Simulation summary

When BaCuBr5 in C2/c is calculated with r2SCAN+rVV10, the volume is 29 Å^3/atom. When RbYMgTe3 in Cmcm is calculated with r2SCAN+rVV10, the volume is 35 Å^3/atom. We ran DFT-r2SCAN on LaRhPdIn in P-6m2 and found that its volume is 22 Å^3/atom. We ran DFT-r2SCAN on HfIr2Zn in P4/mmm and found that its volume is 15 Å^3/atom. We ran r2SCAN+rVV10 on Sr4GeI4 in C2/m and found that its volume is 40 Å^3/atom. When ScCo3B2 in P6/mmm is calculated with DFT-r2SCAN, the volume is 10 Å^3/atom. Experimentally, ScCo3B2 (P6/mmm) has a volume of 10.27 Å³/atom (diffraction). We ran DFT-r2SCAN on BaPtAl4Ge2 in R-3m and found that its volume is 22 Å^3/atom. When Zr2CrNi9 in P4/mmm is calculated with DFT-r2SCAN, the volume is 12 Å^3/atom. We ran DFT-r2SCAN on Ba3Au2Al7 in R-3m and found that its volume is 24 Å^3/atom. When HfIrAl in Pnma is calculated with DFT-r2SCAN, the volume is 17 Å^3/atom. When KBaGdWO6 in F-43m is calculated with DFT-r2SCAN, the volume is 15 Å^3/atom. We ran DFT-r2SCAN on Zr3TaC2N2 in R-3m and found that its volume is 12 Å^3/atom. When La2Pt4Sn3As in P-4m2 is calculated with DFT-r2SCAN, the volume is 22 Å^3/atom. When Rb4RhO4 in I4/m is calculated with DFT-r2SCAN, the volume is 24 Å^3/atom. We ran DFT-r2SCAN on Ba2Au6AlSi in Immm and found that its volume is 25 Å^3/atom. We ran DFT-r2SCAN on Sr3In4 in Immm and found that its volume is 33 Å^3/atom.